GGA-PBE predicts that Ba4HfZrTi2O12 (Amm2) (-2% biaxial strain in the (100) plane) has a calculated band gap of 2.44 eV.
GGA-PBEsol predicts that ScCrGa$_2$ (Pmmm) (at the lattice parameters of ScNbGa$_2$) has a mean distance to the nearest neighbour of 2.727 Å and a mean distance from the Cr site to its 12 nearest neighbours of 2.827 Å.
r2SCAN meta-GGA predicts that ordered Si$_{0.5}$Sn$_{0.5}$ (P6$_3$mc) (remark: doubtful: it includes the strain energy of another functional's geometry) has an energy of formation of 0.18 eV per atom.
HSE06@PBE gives alpha-CdSO4 (Pmn21) a calculated band gap of 4.90 eV.
GGA-PBE gives HfGe$_3$O$_8$ (P2/m) (at the lattice parameters of HfTi$_3$O$_8$) a mean distance to the nearest neighbour of 1.978 Å and a mean distance from the Ge site to its 6 nearest neighbours of 1.976 Å.
GGA-PBEsol gives NiCO$_3$ (R$\bar{3}$c) (-1% axial strain in the [11$\bar{2}$0] direction) (remark: doubtful) a mean electron mass of 5.62 electron masses.
PBE+D3 gives InGa4As2Sb3 (R3m) (+3% biaxial strain in the (0001) plane) (remark: doubtful) a density of states within about 0.2 eV of the Fermi level of 0.040 states/eV per atom.
PW91 gives TiWRh$_4$ (F$\bar{4}$3m) (remark: doubtful: it includes the strain energy of another functional's geometry) an energy of formation of 0.00 eV per atom.
GGA-PBEsol gives tetragonal perovskite SrTaNO$_2$ ((001) plane strained biaxially by +2.4%) a hole mass (harmonic mean over directions) of 0.359 m_e, an energy relative to the unstrained cell of 15.59 meV/atom and a mean in-plane stress, positive in tension of 8.073 GPa.
GGA-PBEsol gives LiAgF$_2$ (R$\bar{3}$m) an energy relative to the Cm structure of -57.32 meV/atom.
MS2 predicts that Ti3TaCo8 (R3m) (remark: doubtful) has a net moment of 0.55 μB per atom.
In experiments on unstrained WRu (phase not stated), the band gap is 0 eV (a metal, no gap). DFT-LDA gives WRu (Cmmm) (on the lattice of WMo) a calculated band gap of 0.00 eV.
GGA-PBE gives W$_2$MoGeSi$_5$ (Cm) ((001) plane strained biaxially by +1.5%) (remark: doubtful) a density of states within about 0.2 eV of the Fermi level of 0.112 states/eV per atom.
GGA-PBEsol gives CoNi$_3$Si$_8$ (Pmmm) ((001) plane strained biaxially by +1.5%) a volume of 13.0 Å³ per atom.
As measured, PtTe2 (P-3m1) has a volume of 24.43 Å³/atom (diffraction). DFT-LDA predicts that moncheite (PtTe$_2$) has a volume of 23.5 Å³ per atom.
PET-OMat-S (machine-learned potential) predicts that Sb$_2$RuFeO$_6$ (R3) has a lowest optical phonon at the zone centre (negative if imaginary) of 79.33 cm⁻¹.
DFT-LDA gives Ti$_2$V$_2$CN (C2/m) a density of states within about 0.4 eV of the Fermi level of 0.646 states/eV per atom.
When VMn2Al (Fm-3m) is measured, a = 5.897 Å (L2_1 Heusler, polycrystal, 298 K, annealed, X-ray diffraction). GGA-PBE predicts that full-Heusler VMn$_2$Al (remark: doubtful) has a lattice constant a of 5.812 Å, a density of 6.353 g/cm³ and a mean distance to the nearest neighbour of 2.517 Å.
r2SCAN meta-GGA predicts that Au$_2$HgSiTe$_4$ (I$\bar{4}$2m) has an energy of formation of -0.07 eV per atom.
MACE-MPA-0 (machine-learned potential) gives Fe$_7$Pd (Im$\bar{3}$m) a volume of 12.4 Å³ per atom.
GGA-PBE gives ZrTiSi4 (F222) a density of states within about 0.2 eV of the Fermi level of 0.347 states/eV per atom.
In the lab, MnCr2S4 (Fd-3m) shows a volume of 18.45 Å³/atom (diffraction). MACE-MPA-0 (machine-learned potential) gives spinel MnCr$_2$S$_4$ (remark: not the ground state) a volume of 19.3 Å³ per atom.
rev-vdW-DF2 predicts that ordered LiCl$_{0.5}$I$_{0.5}$ (P4mm) has a volume of 24.1 Å³ per atom.
PET-OMAD-S+D3(BJ) (machine-learned potential) predicts that SrCaTiSnO$_6$ (Pmmm) (at 10 GPa) has a volume of 11.5 Å³ per atom.